{"formula": "Bi2Mg2Ca", "sg": "P-3m1", "xc": "r2SCAN+rVV10", "volume [Å³/atom]": 29.6, "measured": "volume = 29.76 Å³/atom (diffraction)"}
{"formula": "NbHfO4", "sg": "I41md", "xc": "r²SCAN", "volume [Å³/atom]": 12.3}
{"formula": "orthorhombic MnCoSi", "sg": "Pnma", "xc": "r²SCAN", "largest atomic moment [μB]": 3.37, "magnetisation [T]": 1.28, "size of the spin polarisation at Fermi level [%]": 10, "lead of parallel spins over the best other order [meV per magnetic atom]": 77, "measured": "ordered moment = 3 μB (TiNiSi type, for Mn, approximate)"}
{"formula": "Zn2(BO3)(OH)", "sg": "P21", "xc": "r²SCAN", "theoretical band gap [eV]": 3.58, "measured": "band gap = 5.33 eV (powder, 295 K, diffuse reflectance)"}
{"formula": "Zn2Hg2TeS3", "sg": "C2", "xc": "r2SCAN+rVV10", "volume [Å³/atom]": 24.2}
{"formula": "(121)-oriented NiNdO3 surface", "sg": "Pnma", "xc": "r²SCAN", "work function [eV]": 5.84}
{"formula": "Co2B", "sg": "I4/mcm", "xc": "r²SCAN", "magnetisation μ0M in r2SCAN [T]": 1.23, "self-consistent anisotropy field in r2SCAN [T]": -4.3, "self-consistent bound on the energy product in r2SCAN [kJ/m³]": 0, "self-consistent magnetic hardness κ in r2SCAN": 0.00}
{"formula": "WRu7", "sg": "P-6m2", "xc": "r²SCAN", "bulk modulus [GPa]": 336}